Simulation summary

orthorhombic OsSnO in #31, under biaxial strain of +1.2% in the (001) plane | DFT-PBEsol | lattice constant a 2.929 Å | lattice constant b 5.199 Å | lattice constant c 6.100 Å | density 11.62 g/cm³ | mean distance to the nearest neighbour 2.129 Å | shortest distance from O to its first shell of neighbours 2.073 Å
Hf3N2O3 in Cmcm, at 6 GPa | DFT-PBE | lattice constant a 4.013 Å | lattice constant b 10.42 Å | lattice constant c 10.44 Å | density 9.301 g/cm³ | mean distance to the nearest neighbour 2.072 Å | shortest distance from Hf to its first shell of neighbours 2.049 Å
tetragonal Ge$_{3}$C in #115, under biaxial strain of -1.2% in the (110) plane | DFT-PBEsol | lattice constant a 3.616 Å | lattice constant c 10.17 Å | density 5.744 g/cm³ | mean distance to the nearest neighbour 2.180 Å | shortest distance from Ge to its first shell of neighbours 2.067 Å | longest distance from Ge to its first shell of neighbours 2.366 Å
tetragonal BaPbTiSnO$_{6}$ in #131, under uniaxial strain of -1.6% in the [001] direction | DFT-PBE | lattice constant a 5.785 Å | lattice constant c 8.018 Å | density 7.513 g/cm³ | mean distance to the nearest neighbour 2.162 Å | shortest distance from Ti to its first shell of neighbours 1.951 Å | longest distance from Ti to its first shell of neighbours 1.996 Å
orthorhombic Sr$_{4}$CoPd$_{4}$P$_{5}$ in #63 | DFT-PBE | lattice constant a 4.079 Å | lattice constant b 31.41 Å | lattice constant c 8.818 Å
low cristobalite (silica) | DFT-PBE | lattice constant a 5.092 Å | lattice constant c 7.111 Å | density 2.165 g/cm³ | mean distance to the nearest neighbour 1.625 Å [lab value: a = 4.97, c = 6.94 Å (low-cristobalite), density = 2.26 g/cm³ (cristobalite, X-ray density, phase in fly ash sintered at 1200 C, X-ray diffraction)]
Si3C2Sn in P3m1, at 4 GPa | rev-vdW-DF2 | lattice constant a 3.056 Å | lattice constant c 10.49 Å | density 4.444 g/cm³ | mean distance to the nearest neighbour 2.021 Å | shortest distance from C to its first shell of neighbours 1.855 Å | longest distance from C to its first shell of neighbours 1.912 Å
monoclinic YScN$_{2}$ in #12, under biaxial strain of +3% in the (001) plane | DFT-PBEsol | lattice constant a 11.28 Å | lattice constant b 3.404 Å | lattice constant c 5.670 Å | density 5.026 g/cm³ | mean distance to the nearest neighbour 2.271 Å | shortest distance from N to its first shell of neighbours 2.227 Å
monoclinic IrCoNi$_{2}$Si$_{4}$ in #6, under biaxial strain of -2.4% in the (001) plane | DFT-PBEsol | lattice constant a 5.121 Å | lattice constant b 3.166 Å | lattice constant c 5.957 Å | density 8.267 g/cm³ | mean distance to the nearest neighbour 2.278 Å | shortest distance from Si to its first shell of neighbours 2.232 Å
orthorhombic NbNBr in #31 | r2SCAN+D3(BJ) | lattice constant a 3.241 Å | lattice constant b 7.958 Å | lattice constant c 4.958 Å | density 4.852 g/cm³ | mean distance to the nearest neighbour 2.130 Å | shortest distance from N to its first shell of neighbours 1.867 Å
tetragonal tungsten trioxide in #130, 4 GPa | DFT-PBEsol | lattice constant a 5.167 Å | lattice constant c 7.755 Å | density 7.438 g/cm³ | mean distance to the nearest neighbour 1.834 Å | shortest distance from O to its first shell of neighbours 1.772 Å | longest distance from O to its first shell of neighbours 1.896 Å [lab value: WO3 (P21/c) at ambient pressure: density = 7.16 g/cm³ (specific gravity); WO3 (P4/ncc) at ambient pressure: a = 5.288, c = 7.863 Å (diffraction)]
orthorhombic ScMn$_{2}$OsB$_{4}$ in #63 | DFT-PBE | lattice constant a 2.950 Å | lattice constant b 11.30 Å | lattice constant c 9.408 Å
orthorhombic NaFe$_{3}$AlSi in #71 | DFT-PBE | lattice constant a 5.036 Å | lattice constant b 7.920 Å | lattice constant c 8.865 Å
orthorhombic Ga$_{2}$AsSb in #25, under biaxial strain of -2% in the (001) plane | DFT-PBE | lattice constant a 4.156 Å | lattice constant b 12.51 Å | lattice constant c 6.065 Å | density 5.309 g/cm³ | mean distance to the nearest neighbour 2.540 Å | shortest distance from Sb to its first shell of neighbours 2.625 Å
orthorhombic Al$_{3}$InP$_{4}$ in #38, under uniaxial strain of +0.75% in the [100] direction | DFT-PBE | lattice constant a 3.999 Å | lattice constant b 7.942 Å | lattice constant c 11.18 Å | density 2.988 g/cm³ | mean distance to the nearest neighbour 2.403 Å | shortest distance from P to its first shell of neighbours 2.362 Å
Li2Ni2SeO6 in C2/m | PBE+U | lattice constant a 5.144 Å | lattice constant b 8.774 Å | lattice constant c 5.128 Å | β of the conventional cell 106.9 °
Ba2NiVO6 in Fm-3m | PBE+U | lattice constant a 8.033 Å
orthorhombic Cd$_{3}$Cr$_{2}$O$_{7}$ in #63 | PBE+U | lattice constant a 18.89 Å | lattice constant b 5.416 Å | lattice constant c 5.512 Å
Pd2Ag in Cmcm, at 8 GPa | DFT-PBEsol | lattice constant a 3.913 Å | lattice constant b 11.67 Å | lattice constant c 3.825 Å | density 12.20 g/cm³ | mean distance to the nearest neighbour 2.719 Å | mean distance from the Ag site to its 12 nearest neighbours 2.742 Å
WSnS2Te2 in P-6m2 | rev-vdW-DF2 | lattice constant a 3.579 Å | lattice constant c 12.86 Å | density 7.241 g/cm³ | mean distance to the nearest neighbour 2.689 Å
orthorhombic GaAlPSb in #25 | DFT-PBEsol | lattice constant a 4.089 Å | lattice constant b 4.095 Å | lattice constant c 5.802 Å | density 4.265 g/cm³ | mean distance to the nearest neighbour 2.462 Å | shortest distance from Sb to its first shell of neighbours 2.595 Å
cubic MgZnAl$_{4}$O$_{8}$ in #216, 10 GPa | DFT-PBE | lattice constant a 8.040 Å | density 4.161 g/cm³ | mean distance to the nearest neighbour 1.910 Å | shortest distance from Al to its first shell of neighbours 1.905 Å | longest distance from Al to its first shell of neighbours 1.910 Å | change in volume -4.754 %
trigonal InGa$_{2}$N$_{3}$ in #156 | DFT-PBEsol | lattice constant a 3.290 Å | lattice constant c 8.130 Å | density 6.455 g/cm³ | mean distance to the nearest neighbour 1.968 Å | shortest distance from N to its first shell of neighbours 1.916 Å | longest distance from N to its first shell of neighbours 2.165 Å
hexagonal Y$_{2}$InGaS$_{6}$ in #187, 16 GPa | DFT-PBEsol | lattice constant a 4.023 Å | lattice constant c 14.23 Å | density 4.618 g/cm³ | mean distance to the nearest neighbour 2.383 Å | mean distance from the S site to its first shell of neighbours 2.445 Å
tetragonal Sr$_{2}$RuTaO$_{6}$ in #123, under uniaxial strain of +2.25% in the [110] direction | DFT-PBEsol | lattice constant a 3.997 Å | lattice constant c 7.879 Å | density 7.301 g/cm³ | mean distance to the nearest neighbour 2.111 Å | shortest distance from Sr to its first shell of neighbours 2.658 Å | longest distance from Sr to its first shell of neighbours 2.963 Å
hexagonal LaCo$_{4}$C in #191 | DFT-PBE | lattice constant a 5.111 Å | lattice constant c 6.710 Å
tetragonal ZrVN$_{2}$ in #123 | DFT-PBEsol | lattice constant a 3.085 Å | lattice constant c 4.356 Å | density 6.814 g/cm³ | mean distance to the nearest neighbour 2.178 Å
monoclinic SbFeO$_{2}$F$_{2}$ in #15, 8 GPa | DFT-r2SCAN | lattice constant a 11.69 Å | lattice constant b 4.802 Å | lattice constant c 5.294 Å | density 5.749 g/cm³ | mean distance to the nearest neighbour 1.939 Å | shortest distance from Sb to its first shell of neighbours 1.998 Å [lab value: SbFeO2F2 (C2/c): a = 11.913, b = 4.96, c = 5.5 Å (single crystal, 293 K, single-crystal X-ray diffraction, on the paper's own axes)]
orthorhombic Ga$_{4}$AlAs$_{5}$ in #44, under uniaxial strain of -1.5% in the [100] direction | DFT-PBEsol | lattice constant a 3.968 Å | lattice constant b 20.12 Å | lattice constant c 5.721 Å | density 4.947 g/cm³ | mean distance to the nearest neighbour 2.452 Å | shortest distance from Ga to its first shell of neighbours 2.453 Å
trigonal CdSiN$_{2}$ in #156, 3 GPa | DFT-PBE | lattice constant a 3.128 Å | lattice constant c 5.774 Å | density 5.719 g/cm³ | mean distance to the nearest neighbour 1.837 Å | mean distance from the Cd site to its 4 nearest neighbours 2.197 Å
NbMoCN in P3m1, -2.4% biaxial strain in the (0001) plane | DFT-PBE | lattice constant a 2.863 Å | lattice constant c 5.851 Å | density 8.590 g/cm³ | mean distance to the nearest neighbour 2.187 Å | shortest distance from Mo to its first shell of neighbours 2.161 Å | longest distance from Mo to its first shell of neighbours 2.207 Å
trigonal TiSn$_{2}$S$_{3}$Se$_{3}$ in #156, under biaxial strain of -1.5% in the (0001) plane | PBE+D3(BJ) | lattice constant a 3.605 Å | lattice constant c 17.77 Å | density 5.135 g/cm³ | mean distance to the nearest neighbour 2.565 Å | shortest distance from Sn to its first shell of neighbours 2.570 Å | longest distance from Sn to its first shell of neighbours 2.665 Å